First-principles data

LDA gives Sc2MnS4Cl2 in I4/mmm ([110]–[001] shear strain: +2.25%) a net magnetization of 0.33 μB per atom.

optB86b-vdW predicts that MnFePd6 in P4/mmm (lattice fixed to that of MnFeNi6) has a net magnetization of 0.96 μB per atom.

PBE+U gives Rb2KNiF6 in P-1 a net magnetization of 0.30 μB per atom.

PW91 predicts that LiGdSe2 in R-3m has a net magnetization of 1.75 μB per atom.

r2SCAN predicts that CoAu2AgSn4 in P2/m has a net magnetization of 0.10 μB per atom.

HSE06 gives Mn2SbCl in P-6m2 a net magnetization of 0.00 μB per atom.

PBEsol predicts that Co3NiSiPb in P3m1 has a net magnetization of 0.39 μB per atom.

r²SCAN+D4 gives face-centered cubic elemental erbium (ε = +1.6% along [001], all other strain components zero) a net magnetization of 2.97 μB per atom. Experimentally, unstrained Er (P63/mmc) has a saturation moment per atom of 9.1 μB (low-temperature saturation magnetization).

HSEsol predicts that Sn2HfRuO6 in C2/m has a net magnetization of 0.20 μB per atom.

revTPSS gives CoAg in Cmmm a net magnetization of 0.88 μB per atom.

revTPSS predicts that Sr2Fe2OS2F2 in I4/mmm (+2% uniaxial strain along [100], other dimensions held) has a net magnetization of 0.89 μB per atom.

PBEsol gives hcp nickel (at a pressure of 4.5 GPa) a net magnetization of 0.63 μB per atom. When Ni (fcc, Fm-3m) at ambient pressure is measured, the saturation moment per atom is 0.61 μB (0 K).

PBEsol gives ScCo6InN2 in P4/mmm (-3% biaxial strain in (001), no Poisson relaxation) a net magnetization of 0.44 μB per atom.

r2SCAN predicts that TaVO4 in Cmmm (at a pressure of 5 GPa) has a net magnetization of 0.33 μB per atom.

PBEsol predicts that BaEuNi4P4 in C2/m (ε_biax = +1.2% in the (100) plane) has a net magnetization of 0.70 μB per atom.

PBEsol gives CoPd in Pmmn a net magnetization of 1.06 μB per atom. In the lab, CoPd (alloy, Fm-3m) shows a saturation moment per atom of 1.165 μB (magnetic induction).

PBE gives Na3Mn4Ge4 in I-43m a net magnetization of 0.98 μB per atom.

r2SCAN gives Zr3Mo2VN6 in P3m1 a net magnetization of 0.11 μB per atom.

PBE+U predicts that VNbO4 in Cmmm (FM ordering) has a net magnetization of 0.31 μB per atom.

LDA predicts that CaMnF2I2 in R-3m (lattice fixed to that of CaHgF2I2) has a net magnetization of 0.83 μB per atom.

PBEsol gives HfTi2TaO8 in Cmmm a net magnetization of 0.08 μB per atom.

PBEsol+U predicts that GdGaAl2O6 in Cm has a net magnetization of 0.70 μB per atom.

LDA gives MnFePtCo5 in Pmmm a net magnetization of 1.20 μB per atom.

rev-vdW-DF2 gives nickel phosphorus triselenide in C2/m (lattice fixed to that of NiPS3) a net magnetization of 0.00 μB per atom.